- tetragonal Ge2W [I4/mmm, #139], uniaxial [110] strain of -0.5%: PBEsol (remark: without LO-TO splitting) ω_max(Γ) 269 cm⁻¹
- VRuNi2 [P4/mmm]: HSE06 (remark: without LO-TO splitting) ω_max(Γ) 279 cm⁻¹
- trigonal CaO6PbS [P312, #149]: PBEsol (remark: without LO-TO splitting) ω_max(Γ) 699 cm⁻¹
- L12 ZrAl3 [Pm-3m], at 3 GPa: EAM (force field) (remark: without LO-TO splitting) ω_max(Γ) 283 cm⁻¹
- Pb3ZnSeTe3 [Amm2]: PET-OMAD-S (machine-learned potential) (remark: without LO-TO splitting) ω_max(Γ) 157 cm⁻¹
- Se [Cmcm]: PET-OMat-S+D3(BJ) (machine-learned potential) (remark: without LO-TO splitting) ω_max(Γ) 362 cm⁻¹ [measured: Se (trigonal, P3121): highest zone-centre phonon 29.5 meV (A1 mode, Raman)]
- CaMgAgAuCd [C2221]: PBEsol (remark: without LO-TO splitting) ω_max(Γ) 241 cm⁻¹
- Ti2V3C4 [C2/m]: GFN1-xTB (tight binding) (remark: without LO-TO splitting) ω_max(Γ) 555 cm⁻¹
- β-Ge3N4 [P63/m], at 5 GPa: r2SCAN (remark: without LO-TO splitting) ω_max(Γ) 945 cm⁻¹ [measured: Ge3N4 (Fd-3m) at ambient pressure: highest zone-centre phonon 854 cm⁻¹ (polycrystal, Raman)]
- trigonal As2Cu2HgSr [P-3m1, #164]: PBEsol (remark: without LO-TO splitting) ω_max(Γ) 190 cm⁻¹
- monoclinic PtSeTe [C2/m, #12]: rVV10 (remark: without LO-TO splitting) ω_max(Γ) 193 cm⁻¹
- orthorhombic Pt5Rh [Cmmm, #65], (010)-plane biaxial strain: +3%, cell clamped out of plane: MACE-MPA-0 (machine-learned potential) (remark: without LO-TO splitting) ω_max(Γ) 157 cm⁻¹
- orthorhombic Ni5Zr [Cmmm, #65], uniaxial [010] strain of -0.8%: PBEsol (remark: without LO-TO splitting) ω_max(Γ) 267 cm⁻¹
- CaIrPtO6 [P312]: PET-OMat-S (machine-learned potential) (remark: without LO-TO splitting) ω_max(Γ) 641 cm⁻¹
- tetragonal AuSiTa2 [P4/mmm, #123]: PET-OMat-S (machine-learned potential) (remark: without LO-TO splitting) ω_max(Γ) 380 cm⁻¹
- tetragonal Au2V3 [I4/mmm, #139]: r2SCAN (remark: without LO-TO splitting) ω_max(Γ) 319 cm⁻¹
- Fe2AlSi [P4/mmm], -3.6% biaxial strain in the (100) plane, other dimensions held: LDA (remark: without LO-TO splitting) ω_max(Γ) 465 cm⁻¹
- trigonal Hg2MgTe6Zn3 [P3m1, #156], uniaxial [0001] strain of -3.6%: PET-OMAD-S+D3(BJ) (machine-learned potential) (remark: without LO-TO splitting) ω_max(Γ) 292 cm⁻¹
- cubic Br3ClRb4 [Pm-3m, #221], uniaxial [110] strain of +2.4%: PET-MAD-S 1.6+D3(BJ) (machine-learned potential) (remark: without LO-TO splitting) ω_max(Γ) 107 cm⁻¹
- orthorhombic N3Sc2Y [Pmmn, #59]: PBEsol (remark: without LO-TO splitting) ω_max(Γ) 616 cm⁻¹
- rhombohedral F6IrNa [R-3, #148], +3% strain along the [1-100] axis, no transverse cell relaxation: PBEsol (remark: doubtful: it relaxed to a cell whose proportions differ from the given one's by over 8%; without LO-TO splitting) ω_max(Γ) 660 cm⁻¹
- tetragonal LaLiMgPd2 [I-4m2, #119], uniaxial [100] strain of -0.8%: PBEsol (remark: without LO-TO splitting) ω_max(Γ) 392 cm⁻¹
- trigonal Be3Cd3S2Se4 [P3m1, #156]: r2SCAN (remark: without LO-TO splitting) ω_max(Γ) 600 cm⁻¹
- tetragonal FeLaMnSi2 [I-4m2, #119]: PBEsol (remark: without LO-TO splitting) ω_max(Γ) 405 cm⁻¹
- CaPt2GaSi [I4mm]: PBEsol (remark: without LO-TO splitting) ω_max(Γ) 382 cm⁻¹
- Y3GaAlN5 [R3m], on the lattice of In3GaAlN5: PET-OMat-S (machine-learned potential) (remark: without LO-TO splitting) ω_max(Γ) 806 cm⁻¹
- monoclinic Br2CdCl2K2 [C2/m, #12], -2.25% biaxial strain parallel to (001): PET-OMAD-S (machine-learned potential) (remark: without LO-TO splitting) ω_max(Γ) 220 cm⁻¹
- GdCuO2 [P63/mmc], at 4.5 GPa: PET-OMat-S (machine-learned potential) (remark: without LO-TO splitting) ω_max(Γ) 730 cm⁻¹
- monoclinic PbS2Se2Zn3 [Pm, #6], with the lattice vectors of HgZn3S2Se2: PET-MAD-S 1.6 (machine-learned potential) (remark: without LO-TO splitting) ω_max(Γ) 346 cm⁻¹
- ScAgCr2O8 [I-4m2]: PBEsol (remark: without LO-TO splitting) ω_max(Γ) 897 cm⁻¹
- tetragonal SeTa2 [P4/nmm, #129], uniaxial [100] strain of +1.6%: rVV10 (remark: without LO-TO splitting) ω_max(Γ) 205 cm⁻¹
- rhombohedral GeSi3 [R3m, #160]: PBEsol (remark: without LO-TO splitting) ω_max(Γ) 491 cm⁻¹ [measured: Si0.75Ge0.25 (diamond-type random alloy, Fd-3m): highest zone-centre phonon 502 cm⁻¹ (film, 300 K, Raman scattering)]